First-principles data

Ga4In4PSb7 (space group Pm), neutral Sb vacancy defect (VSb) (site 3 of 7), 32-atom cell, from the pure elements; PET-MAD-S 1.6 (machine-learned potential); formation energy E_f: 2.26 eV
AlZn2Nb (space group P4/mmm), neutral N interstitial defect (N_{i}), 32-atom cell; r²SCAN; N(E) within ~0.4 eV of EF: 0.272 states/eV per atom
Ni2LaGeN (100) surface (space group Cmcm), 3.7 Å film; GGA-PBEsol; electron work function: 3.38 eV
Sb6S4Te5, neutral Sb vacancy defect (VSb) (site 5 of 6) in a sheet, 30-atom cell; GGA-PBEsol (remark: doubtful); electron work function: 5.14 eV
SrSeO4 (strontium selenate) (space group Cmcm), (001) facet, 11.3 Å film; HSEsol; electron affinity: 2.65 eV
WB2 (tungsten diboride) (space group R-3m), (11-20) facet, 11.7 Å film; r²SCAN+SOC; calculated E_gap: 0.00 eV [lab value: bulk WB2 (P63/mmc): band gap 0 eV (metallic, no gap)]
Sr5BaO6 (010) surface (space group C2/m), 16.5 Å film; r²SCAN; electron affinity: 1.05 eV
Ag2MgSiS4 (space group I-42m), Si-site Bi (BiSi), 1 in 4; r²SCAN; unit-cell parameter a: 5.519 Å; unit-cell parameter c: 11.80 Å; average nearest-neighbor distance at the 4-coordinate dopant site: 2.590 Å; volume change per atom: 3.627 %
anti-B-sesquioxide-type Mg3N2 (space group C2/m), (001) surface, 10.6 Å film; r²SCAN; surface energy per unit area: 2.38 J/m²
NbTaMgBa3O9 (space group P3m1); HSE06; calculated max. energy gap near EF: 4.515 eV; calculated HOMO-LUMO energy gap ΔEHL: 4.515 eV
Sn4PdPtCa2 (space group Amm2), Pd-site Au (AuPd), 1 in 4; SevenNet-l3i5 (machine-learned potential) (remark: doubtful: it relaxed to a cell whose proportions differ from the given one's by over 8%); substitution energy: 0.61 eV
CoMoNb2 (space group Fm-3m), Nb-site Zr (ZrNb), 1 in 16; GGA-PBEsol; substitution energy: -0.22 eV